First-principles data

With AMSET (r2SCAN's bands fitted to HSE06's, with spin-orbit coupling), we obtain for tetragonal GaSnSbO₆ (P4₂nm) (temperature: 300, bands: hse06, carriers: electrons, doping: 19) an n-type carrier mobility at 300 K computed with AMSET of 288 cm2/V·s, a μ_e (AMSET, 300 K, second-best axis) of 264 cm2/V·s, a ratio of POP to total scattering rate for electrons in the pristine crystal at T = 300 K of 94 %, an inverse electron lifetime due to polar phonons in the impurity-free crystal at 300 K of 22.8 per ps, an electron drift mobility μ computed using AMSET at a carrier density of 10¹⁹ cm⁻³ and 300 K of 177 cm2/V·s and a σ (AMSET, n_e = 10¹⁹ cm⁻³, T = 300 K) of 284 S/cm.
Calculations on TlInSe2 (R-3m) with AMSET without the carriers' screening of phonons (r2SCAN's bands fitted to HSE06's, with spin-orbit coupling) yield an n-type carrier mobility at 300 K computed with AMSET of 122 cm2/V·s, an AMSET power factor at 300 K and optimal electron doping of 8.9 μW/(cm K²), a Seebeck coefficient calculated with AMSET at 300 K and an electron concentration of 10¹⁹ cm⁻³ of -202 μV/K, a peak n-type ZT at 300 K with an assumed lattice thermal conductivity of 0.20, a μ_e (AMSET, 300 K, second-best axis) of 99 cm2/V·s and an inverse electron lifetime due to polar phonons in the impurity-free crystal at 300 K of 72.0 per ps. In experiments on TlInSe2 (I4/mcm), the electron mobility is 225 cm²/(V s).
Calculations on α-gallium oxide (temperature: 300, bands: hse06, carriers: electrons, doping: 19) with AMSET (r2SCAN's bands fitted to HSE06's, with spin-orbit coupling) yield an n-type carrier mobility at 300 K computed with AMSET of 340 cm2/V·s, a μ_e (AMSET, 300 K, second-best axis) of 346 cm2/V·s, a ratio of POP to total scattering rate for electrons in the pristine crystal at T = 300 K of 93 %, an inverse electron lifetime due to polar phonons in the impurity-free crystal at 300 K of 18.3 per ps, an electron drift mobility μ computed using AMSET at a carrier density of 10¹⁹ cm⁻³ and 300 K of 203 cm2/V·s and a σ (AMSET, n_e = 10¹⁹ cm⁻³, T = 300 K) of 325 S/cm. In the lab, Ga2O3 (R-3c) shows an electron mobility of 203 cm²/(V s) (film, doped, 2.2e+16 carriers per cm³, 295 K, Hall mobility, van der Pauw Hall effect).
With AMSET (r2SCAN's bands fitted to HSE06's, with spin-orbit coupling), we obtain for monoclinic GaGeO₂N (C2/m) (temperature: 300, bands: hse06, carriers: electrons, doping: 19) an n-type carrier mobility at 300 K computed with AMSET of 445 cm2/V·s, a μ_e (AMSET, 300 K, second-best axis) of 454 cm2/V·s, a ratio of POP to total scattering rate for electrons in the pristine crystal at T = 300 K of 92 %, an inverse electron lifetime due to polar phonons in the impurity-free crystal at 300 K of 13.7 per ps, an electron drift mobility μ computed using AMSET at a carrier density of 10¹⁹ cm⁻³ and 300 K of 197 cm2/V·s and a σ (AMSET, n_e = 10¹⁹ cm⁻³, T = 300 K) of 316 S/cm.